| Compound | Symmetry | Case | Functional | Volume [Å³/atom] | lab value |
|---|---|---|---|---|---|
| GeBiSbTe4 | R3m, rhombohedral | - | rev-vdW-DF2 | 32.2 | - |
| elemental gallium-II | I-43d, cubic | ε_[110] = -3%, uniaxial | GGA-PBE | 18.9 | unstrained Ga (Cmcm): volume 18.63 Å³/atom (220 K, diffraction) |
| yttrium orthoscandate (YScO3) | P3m1, trigonal | - | GGA-PBE | 12.6 | - |
| copper silver sulfide (AgCuS) | P4/nmm, tetragonal | pressure: 12 GPa | GGA-PBEsol | 14.0 | AgCuS (Pmc21) at ambient pressure: volume 17.63 Å³/atom (120 K, diffraction) |
| MoReP2 | P-3m1, trigonal | - | SevenNet-l3i5 (machine-learned potential) | 14.4 | - |
| AuAg8In2Sb | Amm2, orthorhombic | (001)-plane biaxial strain: -0.8% | GGA-PBEsol | 18.2 | - |
| HfTi2SiO8 | Pmmm, orthorhombic | - | GGA-PBE | 10.6 | - |
| SrInTiO4 | I4mm, tetragonal | pressure: 5 GPa | r²SCAN | 12.9 | - |